DFT results

antiperovskite Ca3BiN in Pm-3m
functional: AFQMC on the volume (with the RPA's size correction and r²SCAN's curve)
B0 (AFQMC): 60.8 GPa
AFQMC atomic volume: 23.31 A^3/atom
expt.: volume = 23.36 Å³/atom (diffraction)

Sr3Ti2O6 in I4/mmm
functional: DFT (r2SCAN)
shear elastic modulus: 74 GPa
elastic modulus: 186 GPa

ordered GeTe0.75S0.25 in P2/c, #13
functional: r²SCAN+rVV10
net magnetization: 0.00 μB per atom

Na2AuBi2 in C2/m, #12
functional: DFT (r2SCAN)
average volume per atom: 28.3 A^3/atom

La3AlO6 in Cmc2_1, #36
functional: r²SCAN, quasi-harmonic to first order
average linear CTE at 300 K (r2SCAN): 9.2 ×10⁻⁶ K⁻¹
average linear thermal expansion coefficient from 300 to 1000 K calculated with r2SCAN: 10.2 ×10⁻⁶ K⁻¹
Grüneisen γ (300 K, r²SCAN): 1.56
thermal pressure coefficient αK_T at 300 K calculated with r²SCAN: 3.33 MPa/K

RbCu4Se3 in P4/mmm, #123
functional: the RPA on formation and cohesion (on r²SCAN's orbitals)
RPA energy of formation ΔEf: -0.49 eV per atom

La11V12O36 in P1, #1
functional: r²SCAN+U
average volume per atom: 12.1 A^3/atom

BaAlSi5O2N7 in P1, #1
functional: hybrid DFT (HSE06)
computed VBM–CBM gap: 5.27 eV

Ca3BN3 in P4/mmm, #123
functional: hybrid DFT (HSE06)
computed VBM–CBM gap: 1.31 eV

TiNbC2 in R-3m, #166
functional: DFT (r2SCAN)
shear elastic modulus: 210 GPa
elastic modulus: 507 GPa

Ta2Ni3Ga in P63/mmc, (10-10) surface
functional: DFT (r2SCAN)
surface energy γ: 2.50 J/m²

Ca6Zn2N in Fm-3m, (211) surface
functional: DFT (r2SCAN)
surface energy γ: 0.63 J/m²

Ga2Te2Se in Imm2
functional: r²SCAN+rVV10
calculated density: 5.36 g/cc
decomposition energy (negative if stable): 17 meV per atom
cohesive energy Ec: 3.23 eV per atom

Hf2Fe3Si in P63/mmc, (10-13) surface
functional: r²SCAN+rVV10
surface energy γ: 2.89 J/m²

Pb15TiO17 in Pmm2, #25
functional: r²SCAN+rVV10
net magnetization: 0.00 μB per atom

BaCd in Pm-3m
functional: DFT (r2SCAN)
average volume per atom: 38.3 A^3/atom

NaLuTi2O6 in Pmn2_1, #31
functional: DFT (r2SCAN)
formation enthalpy: -3.30 eV per atom

Ba2WO5 in P1, #1
functional: hybrid DFT (HSE06)
computed VBM–CBM gap: 4.40 eV
expt.: Ba2WO5 (Pnma): band gap = 3.9 eV (powder, UV-vis diffuse reflectance)

Ca5GeSi2 in I4/mcm, #140
functional: DFT (r2SCAN)
calculated density: 2.53 g/cc
decomposition energy (negative if stable): -4 meV per atom
cohesive energy Ec: 3.59 eV per atom
N(EF): 0.24 per eV per atom

KSmO2 in R-3m, #166
functional: DFT (r2SCAN)
calculated density: 5.39 g/cc
decomposition energy (negative if stable): -129 meV per atom
expt.: density = 5.43 g/cm³ (α-NaFeO2 type, powder, directly measured, not X-ray density)

MnUO4 in Cmmm
functional: hybrid DFT (HSE06)
computed minimum direct band gap: 2.42 eV
calculated density: 7.55 g/cc
decomposition energy (negative if stable): 22 meV per atom
expt.: MnUO4 (Imma): density = 7.38 g/cm³ (directly measured, about 2% below X-ray density)

Ce3OsSi in Fmmm
functional: DFT (r2SCAN)
remark: the magnetic order is undecided
net magnetization: 0.47 μB per atom

MgGaAlSe4 in I-4, #82
functional: AFQMC on cohesion (against r²SCAN+rVV10)
AFQMC correction to the cohesive energy: -0.09 eV per atom

delafossite YCuO2 in R-3m
functional: DFT (r2SCAN)
shear elastic modulus: 37 GPa
elastic modulus: 101 GPa

Ba4Ir2O9 in P321, #150
functional: DFT (r2SCAN)
remark: the magnetic order is undecided
net magnetization: 0.00 μB per atom

YNi4As2 in P42/mnm
functional: DFT (r2SCAN)
shear elastic modulus: 69 GPa
elastic modulus: 182 GPa

Bi6Fe2Ti3O18 in Cm, #8
functional: HSE06 fit to orders, Monte Carlo
remark: classical, and 532 K with the quantum factor
T_N from exchange constants fitted to HSE06 energies of spin configurations: 380 K

TiSnF6 in Fm-3m, #225
functional: the RPA on the bulk modulus (on r²SCAN's orbitals)
bulk modulus K calculated within the RPA: 56.6 GPa

Nb4FeP(110) surface in P4/nbm, #125
functional: DFT (r2SCAN)
surface energy γ: 2.70 J/m²

Li4Fe7O12 in C2/m, #12
functional: r²SCAN+U
maximum magnetic moment on an individual atom: 3.94 μB
μ_0M_s: 0.00 T
magnetic energy difference ΔE = E_other − EFM (lowest-energy other order): -39 meV per magnetic atom

AgGaGeTe4 in I-4, #82
functional: r²SCAN+rVV10
net magnetization: 0.00 μB per atom

FeCo3Ge(001) surface in Cmcm, #63
functional: DFT (r2SCAN)
surface energy γ: 2.02 J/m²